Calculated properties

YAG (Y3Al5O12) [Ia-3d] by SCAN -> volume 10.8 Å³ per atom [observed: volume = 10.83 Å³/atom (diffraction)]